Calculated properties

| Formula | Space group | System | Method | Remark | Result | measured |
|---|---|---|---|---|---|---|
| AlAs | - | - | DFT (PBEsol) | - | hole effective mass (harmonic mean over directions) 0.233 m0 | - |
| orthorhombic CH3Cl3Sn | No. 62 | external pressure of 2 GPa | r2SCAN+D3(BJ) | doubtful | hole effective mass (harmonic mean over directions) 1.205 m0 | - |
| orthorhombic AuPbBi | No. 70 | - | r2SCAN meta-GGA | - | density of states within about 0.4 eV of the Fermi energy 0.407 states/eV per atom | - |
| monoclinic Mn2SiGe | No. 4 | under biaxial strain of +1.6% in the (001) plane | r2SCAN meta-GGA | - | magnetic moment per atom 1.1 μB per atom | unstrained MnSi0.5Ge0.5 (alloy, B20 cubic chiral, P213): saturation moment per atom = 0.5 μB (high-field magnetization) |